DFT results

orthorhombic IrHfSi (Pnma, No. 62) by DFT-LDA → electronic density of states near the Fermi level (within about 0.4 eV) 0.512 states/eV per atom
orthorhombic GaPdNiSrSi (Pma2, No. 28), 2/2 superlattice by GGA-PBEsol → electronic density of states near the Fermi level (within about 0.4 eV) 0.607 states/eV per atom
monoclinic Sn₂Ag₃Cu₃ (P2₁/m, No. 11), 2/2 superlattice by BEEF-vdW → electronic density of states near the Fermi level (within about 0.4 eV) 0.277 states/eV per atom
orthorhombic Ga₂PdLaGe (Imm2, No. 44) by vdW-DF-C09 → electronic density of states near the Fermi level (within about 0.4 eV) 0.277 states/eV per atom
orthorhombic Ag₂RhRuW₄ (Pmma, No. 51), 2/2 superlattice by rVV10 → electronic density of states near the Fermi level (within about 0.4 eV) 0.756 states/eV per atom
LaZr2Pd2 (I4/mmm) by r²SCAN → electronic density of states near the Fermi level (within about 0.4 eV) 0.819 states/eV per atom
tetragonal SnCu₂MgSe₄ (P4̄2m, No. 111) by rSCAN → electronic density of states near the Fermi level (within about 0.4 eV) 0.223 states/eV per atom
monoclinic TiNi (P2₁/m, No. 11) by WC → electronic density of states near the Fermi level (within about 0.4 eV) 0.908 states/eV per atom
Sc2SiSe (Cmcm) by GGA-PBEsol → electronic density of states near the Fermi level (within about 0.4 eV) 0.491 states/eV per atom
Zr8NiPtAlGa (P422), 1 + 1 superlattice by r²SCAN → electronic density of states near the Fermi level (within about 0.4 eV) 1.170 states/eV per atom
orthorhombic AlAu₂ (Pnma, No. 62) by DFT-LDA → electronic density of states near the Fermi level (within about 0.4 eV) 0.205 states/eV per atom
monoclinic SrSb₂ (P2₁/m, No. 11) by SCAN → electronic density of states near the Fermi level (within about 0.4 eV) 0.237 states/eV per atom
monoclinic Sn₂AuCuCa (P2/c, No. 13), 2/2 superlattice by HSE → electronic density of states near the Fermi level (within about 0.4 eV) 0.318 states/eV per atom
B19 AuTi (Pmma, No. 51) by rMS-RPBEl → electronic density of states near the Fermi level (within about 0.4 eV) 0.789 states/eV per atom, spin polarisation of the electronic states near the Fermi level 24.02 %, max. atomic spin moment ms 0.817 Bohr magnetons [lab value: ordered moment 0.15 μB (for Ti, at 2 K, by neutron diffraction, on a polycrystal)]
Fe2CoNi2Ir7 (Cmmm), 1 + 1 superlattice by BEEF-vdW → electronic density of states near the Fermi level (within about 0.4 eV) 1.152 states/eV per atom, spin polarisation of the electronic states near the Fermi level 2.23 %, max. atomic spin moment ms 2.527 Bohr magnetons
orthorhombic Al₂Pt₂Co₂TiTa (Pmm2, No. 25), 1/1 superlattice by GGA-PBEsol → electronic density of states near the Fermi level (within about 0.4 eV) 0.758 states/eV per atom